* monoclinic ordered Ge0.5Si2.5N4 [Pm], ε_biax = -1.2% in the (100) plane: r2SCAN lowest optical phonon at the zone centre (negative if imaginary) 160.4 cm⁻¹, mean electronic relative permittivity 4.096, long-wavelength refractive index (mean over directions) 2.024
* scheelite-type NaO4I: PBE0@PBE calculated smallest direct gap 4.720 eV
* R-diniobium pentoxide [C2/m]: PBEsol formation energy -2.8 eV/atom [experimental value: Nb2O5 (phase not stated): formation enthalpy = -455.2 kcal/mol, or -2.82 eV/atom (298 K, combustion calorimetry)]
* InF3 [Pm-3m]: PBE (remark: doubtful) lowest optical phonon at the zone centre (negative if imaginary) 82.32 cm⁻¹
* cubic AgCl (silver monochloride) [Fm-3m], in the AgBr lattice: PBE mean electronic relative permittivity 4.593, long-wavelength refractive index (mean over directions) 2.143, birefringence (extraordinary less ordinary index) 0.000 [experimental value: unstrained AgCl (Fm-3m): refractive index = 2.0622 (at 589.3 nm); unstrained AgCl (NaCl type, Fm-3m): electronic permittivity = 4 (infrared reflectivity oscillator fit)]
* InSbTe3, freestanding sheet, isotropic in-plane strain of +0.8%: PBEsol calculated band gap 0.3 eV
* orthorhombic AgAuO [Cmme]: PBE+D4 calculated band gap 0.5 eV
* hexagonal HfMoN2 [P-6m2]: PBE (remark: doubtful: the average over energy may be far from the value at the Fermi level itself, and can even change the other way) density of states within about 0.2 eV of the Fermi level 0.633 states/eV per atom
* rhombohedral NaAg4P2 [R-3m]: SevenNet-0 (machine-learned potential) volume 19 Å³/atom
* orthorhombic TiTaNb2Co4 [Amm2], [001] axis strained uniaxially by +0.8%: PBE density of states within about 0.2 eV of the Fermi level 0.920 states/eV per atom
* monoclinic InGa2Al3P6 [Pm], ε_biax = +1.5% in the (010) plane: HSE06@PBE calculated band gap 2.1 eV
* GaTe (gallium monotelluride), freestanding sheet: LDA calculated smallest direct gap 1.876 eV
* rocksalt hafnium(IV) carbide [Fm-3m]: PBE density of states within about 0.2 eV of the Fermi level 0.139 states/eV per atom, shear modulus (Hill average) 184.8 GPa, Young's modulus (Hill average) 441.5 GPa, elastic constant C11 513.6 GPa, elastic constant C12 104.0 GPa, elastic constant C44 172.6 GPa [experimental value: shear modulus = 193 GPa (B1 NaCl), Young's modulus = 414 GPa, C11 = 500 GPa (B1 NaCl, 298 K), C12 = 114 GPa (B1 NaCl, 298 K), C44 = 180 GPa (B1 NaCl, 298 K)]
* theta-dinickel silicide [P63/mmc]: LAK density of states within about 0.2 eV of the Fermi level 0.538 states/eV per atom
* monoclinic ordered Ga0.5Al0.5Sb [Cm], [100] axis strained uniaxially by +2.4%: PBEsol lattice constant a 14.75 Å, lattice constant b 4.332 Å, lattice constant c 14.96 Å, density 4.812 g/cm³, mean distance to the nearest neighbour 2.661 Å, shortest distance from Ga to its first shell of neighbours 2.655 Å
* La3Ti3Al2C2 [P4mm]: PBE lattice constant a 4.527 Å, lattice constant c 9.955 Å, density 5.196 g/cm³, mean distance to the nearest neighbour 2.364 Å
* antifluorite dimagnesium germanide [Fm-3m]: PW91 lowest optical phonon at the zone centre (negative if imaginary) 208.6 cm⁻¹
* orthorhombic Fe2PtNi5 [Pmmm], ε_biax = -2.4% in the (100) plane: PBEsol longest distance from Fe to its first shell of neighbours 2.584 Å, strain normal to the (100) plane 2.678 %
* trigonal InGaPAs [P3m1], ε_biax = +3% in the (0001) plane: PBE volume 26 Å³/atom
* NaRhO2 [Fd-3m]: PET-OMat-S (machine-learned potential) (remark: without LO-TO splitting) highest zone-center phonon 518 cm-1
* trigonal Ge2PbC3 [P3m1]: rev-vdW-DF2 formation energy 0.9 eV/atom
* rhombohedral MgHfBi2 [R-3m]: LDA formation energy -0.1 eV/atom
* VSeTe, freestanding sheet, uniaxial strain ε_yy = +1.5%, y in-plane and ⊥ shortest lattice vector: SevenNet-l3i5 (machine-learned potential) energy relative to the unstrained cell 1.189 meV/atom, uniaxial stress, positive in tension 0.741 N/m
* trigonal Pb3C5 [P3m1]: PBEsol density of states within about 0.2 eV of the Fermi level 0.304 states/eV per atom
* γ′-Fe3NiN, uniaxially strained by +1.5% along [110], zero transverse strain: PBEsol spin polarisation near the Fermi level -52.50 %, largest spin moment on one atom 2.333 μB, energy relative to the unstrained cell 1.508 meV/atom, uniaxial stress, positive in tension 4.583 GPa
* tetragonal ReMoO6 [P4/nmm]: PBE density of states within about 0.4 eV of the Fermi level 0.175 states/eV per atom, shear modulus (Hill average) 91.38 GPa, Young's modulus (Hill average) 232.3 GPa, highest zone-centre vibration of the computed cell 975.0 cm⁻¹, Poisson's ratio (Hill average) 0.271, longitudinal speed of sound in a polycrystal 7.150 km/s
* orthorhombic CoPtNi6 [Pmm2]: r2SCAN magnetic moment 0.8 μB/atom
* orthorhombic Ba2LaCu2InO7 [Pmm2]: MACE-MPA-0 (machine-learned potential) shear modulus (Hill average) 44.39 GPa, Young's modulus (Hill average) 114.2 GPa, Poisson's ratio (Hill average) 0.286, longitudinal speed of sound in a polycrystal 4.826 km/s, transverse speed of sound in a polycrystal 2.641 km/s, elastic Debye temperature 352.4 K
* hexagonal Zr5Sn3Se [P63/mcm], ε_biax = -1.6% in the (0001) plane: PBEsol density of states within about 0.4 eV of the Fermi level 0.475 states/eV per atom, energy relative to the unstrained cell 9.700 meV/atom, mean in-plane stress, positive in tension -4.708 GPa
* monoclinic InGa4AlN6 [Cm]: MACE-MPA-0 (machine-learned potential) volume 12 Å³/atom
* trigonal GaB5N3P3 [P3m1]: r2SCAN+rVV10 density of states within about 0.4 eV of the Fermi level 0.092 states/eV per atom
* orthorhombic GaAlNAs [Pmm2]: LDA (remark: doubtful) density of states within about 0.2 eV of the Fermi level 0.124 states/eV per atom